DFT results

PBEsol predicts that HfWO5 [C2, no. 5] (+3.6% biaxial strain in the (100) plane) has a volume of 12.8 Å³ per atom. PET-MAD-S 1.6 (machine-learned potential) gives ordered Ga0.5Al0.5Sb [R3m, no. 160] (+2% biaxial strain in the (0001) plane) a volume of 30.1 Å³ per atom. PBEsol gives wurtzite MgSe (+1.5% biaxial strain in the (11-20) plane) a volume of 26.5 Å³ per atom. PET-OMAD-S (machine-learned potential) gives ordered Hf0.4Ti0.6N [R-3m, no. 166] (+1% uniaxial strain along [0001]) a volume of 10.2 Å³ per atom. PBE gives YInN2 [I4_1/amd, no. 141] a volume of 14.0 Å³ per atom. LDA predicts that PdNiSi2 [Pmn2_1, no. 31] has a volume of 13.0 Å³ per atom. PBE+U gives Li3Mn2GaO6 [C2/m, no. 12] a volume of 9.5 Å³ per atom. PET-OMAD-S (machine-learned potential) predicts that TiB [Pnma] (-0.8% biaxial strain in the (001) plane) has a volume of 10.3 Å³ per atom. In experiments on unstrained TiB (Pnma), the volume is 10.67 Å³/atom (diffraction). LDA gives YAlO3 [Imma, no. 74] (at 9 GPa) a volume of 9.4 Å³ per atom. Experiment gives YAlO3 (P63/mmc) at ambient pressure a volume of 12.34 Å³/atom (diffraction). MACE-MPA-0 (machine-learned potential) predicts that Cu2H2OS [Pm, no. 6] (+1.6% biaxial strain in the (001) plane) has a volume of 12.0 Å³ per atom. MACE-MPA-0+D3(BJ) (machine-learned potential) predicts that ordered In0.25Ga0.75Te [P3m1, no. 156] (+2% uniaxial strain along [1-100]) has a volume of 30.7 Å³ per atom. PBEsol gives L12 Fe3Al (spins ferromagnetic) a volume of 11.8 Å³ per atom. PBEsol predicts that Li8GeO6 [P6_3cm, no. 185] (+1% uniaxial strain along [1-100]) has a volume of 9.3 Å³ per atom. Experiment gives unstrained Li8GeO6 (P63cm) a volume of 9.37 Å³/atom (diffraction). EAM (force field) predicts that Fe3Pt2Ni3 [Pmmm, no. 47] has a volume of 11.7 Å³ per atom. rSCAN gives Re3B [Cmcm] a volume of 12.3 Å³ per atom. Measurements on it find a volume of 12.21 Å³/atom (diffraction). PBE gives HfZr2TaN4 [P3m1, no. 156] (-1.5% biaxial strain in the (0001) plane) a volume of 11.4 Å³ per atom. PBEsol gives fcc La [Fm-3m, no. 225] a volume of 33.5 Å³ per atom. Experiment gives it a volume of 37.30 Å³/atom (diffraction). PET-OMat-S (machine-learned potential) predicts that Ge2N2O [Cmc21] (at 4 GPa) has a volume of 13.5 Å³ per atom. As measured, Ge2N2O (Cmc21) at ambient pressure has a volume of 13.68 Å³/atom (diffraction). r2SCAN predicts that AlIn5PAs5 [Pm, no. 6] has a volume of 27.0 Å³ per atom. PET-OMAD-S+D3(BJ) (machine-learned potential) predicts that ScVAs2Br2 [Pm] has a volume of 20.9 Å³ per atom. MACE-MPA-0 (machine-learned potential) gives AgIn3O2 [R-3m, no. 166] a volume of 22.1 Å³ per atom. MACE-MPA-0 (machine-learned potential) predicts that ordered Si0.5Sn0.5 [C2/c, no. 15] has a volume of 27.1 Å³ per atom. rigid-ion Morse (force field) gives CoFe2O4 [Fd-3m] (+0.5% biaxial strain in the (001) plane) a volume of 10.3 Å³ per atom. r2SCAN predicts that ordered Cd0.5Zn0.5Te [P-4m2, no. 115] has a volume of 31.8 Å³ per atom. GFN1-xTB (tight binding) gives Si8C5Ge3 [Pm, no. 6] (at 10 GPa) a volume of 13.6 Å³ per atom. PBE predicts that Ti4Mo2CN [P-3m1] (at 8 GPa) has a volume of 12.8 Å³ per atom. r2SCAN predicts that FeGa3 [P4_2/mnm, no. 136] (-1.2% biaxial strain in the (001) plane) has a volume of 15.3 Å³ per atom. Measurements on unstrained FeGa3 (P42/mnm) find a volume of 16.07 Å³/atom (diffraction). rev-vdW-DF2 predicts that AlB3As4 [Imm2] (at 3 GPa) has a volume of 15.6 Å³ per atom. MACE-MPA-0 (machine-learned potential) predicts that Zn2HfSnO6 [R3, no. 146] (+1.6% biaxial strain in the (11-20) plane) has a volume of 12.2 Å³ per atom. PET-MAD-S 1.6 (machine-learned potential) predicts that ordered CuScS1.5Se0.5 [C2, no. 5] has a volume of 21.6 Å³ per atom. PBE predicts that Heusler Co2MnSi [Fm-3m] has a volume of 11.2 Å³ per atom. In the lab, it shows a volume of 11.09 Å³/atom (diffraction). PBEsol gives B1 YN a volume of 14.2 Å³ per atom. As measured, YN (Fm-3m) has a volume of 14.65 Å³/atom (diffraction).